Simulation summary

Formula & Space group & Case & Method & Remark & Highest Γ-point phonon frequency [cm-1] & experiment \\
\hline
ScGaAl2O6 & R3 & +3% biaxial strain in the (0001) plane & CHGNet 0.3.0 (machine-learned potential) & without LO-TO splitting & 664 & - \\
NbTeF2 & P4/mmm & +1.2% biaxial strain in the (001) plane & MACE-MPA-0 (machine-learned potential) & without LO-TO splitting & 367 & - \\
BaZrO3 & I4/mcm & -1.5% uniaxial strain along [001], other dimensions held & SevenNet-0 (machine-learned potential) & without LO-TO splitting & 799 & unstrained BaZrO3 (cubic perovskite, Pm-3m): highest zone-centre phonon 516 cm⁻¹ (single crystal, infrared reflectivity with Kramers-Kronig analysis) \\
t-Te & - & +1.6% strain along [11̄00], no Poisson relaxation & SevenNet-l3i5 (machine-learned potential) & without LO-TO splitting & 101 & unstrained Te (trigonal, P3121): highest zone-centre phonon 140 cm⁻¹ (300 K, Raman scattering) \\
BN & Fmm2 & -3% strain along [001], no Poisson relaxation & GFN1-xTB (tight binding) & without LO-TO splitting & 1362 & unstrained BN (hexagonal, AA' stacking, P63/mmc): highest zone-centre phonon 1366 cm⁻¹ (Raman spectroscopy) \\
SnSi3 & P-4m2 & - & DFT-LDA & without LO-TO splitting & 458 & - \\
HgHF & F4̄3m & - & GGA-PBE & without LO-TO splitting & 211 & - \\
WSSe & P6̄m2 & -2.4% equibiaxial strain in (0001) & PET-MAD-S 1.6+D3(BJ) (machine-learned potential) & without LO-TO splitting & 426 & WSSe (Janus 2H-type monolayer, P3m1): highest zone-centre phonon 420 cm⁻¹ (monolayer, 298 K, Raman) \\
PbO & P4/nmm & at the lattice parameters of SnO & DFT-LDA & without LO-TO splitting & 504 & - \\
SnMg₂GeO₆ & R3 & - & PET-OMat-S (machine-learned potential) & without LO-TO splitting & 664 & - \\
Ni₈PtFe₃ & C2/m & - & EAM (force field) & without LO-TO splitting & 308 & - \\
zincblende SnC & - & - & GGA-PBEsol & without LO-TO splitting & 554 & - \\
WC-type MoN & P6̄m2 & - & GGA-PBE & without LO-TO splitting & 481 & - \\
NaRbH₂O₂ & Pm & +3% biaxial strain in (001), no Poisson relaxation & SevenNet-0 (machine-learned potential) & without LO-TO splitting & 3760 & - \\
TaNa₂NO₆ & R32 & - & PET-MAD-S 1.6 (machine-learned potential) & without LO-TO splitting & 1320 & - \\
α-NiS & - & -1.2% equibiaxial strain in (0001) & DFT-LDA & without LO-TO splitting & 313 & unstrained NiS (R3m): highest zone-centre phonon 370 cm⁻¹ (Raman) \\
AgHF₂ & R3̄m & at the lattice parameters of NaHF₂ & GGA-PBEsol & without LO-TO splitting & 1941 & - \\
Ba3Pb3Nb4S16 & C2/m & - & PET-OMat-S (machine-learned potential) & without LO-TO splitting & 461 & - \\
Zn₂MgO₃ & P3m1 & - & GGA-PBEsol & without LO-TO splitting & 582 & - \\
SnSi₂CGe₂ & P3m1 & - & DFT-LDA & without LO-TO splitting & 738 & - \\
ZrHfGe₂O₈ & I4̄ & - & GGA-PBEsol & without LO-TO splitting & 768 & - \\
AlGaO₃ & R32 & - & DFT-LDA & without LO-TO splitting & 720 & - \\
α-PbO2-type SnO₂ & Pbcn & - & GGA-PBE & without LO-TO splitting & 687 & SnO2 (rutile, P42/mnm): highest zone-centre phonon 782 cm⁻¹ (single crystal, B2g) \\
ReSSe & P6₃mc & - & PBE+D3(BJ) & without LO-TO splitting & 359 & - \\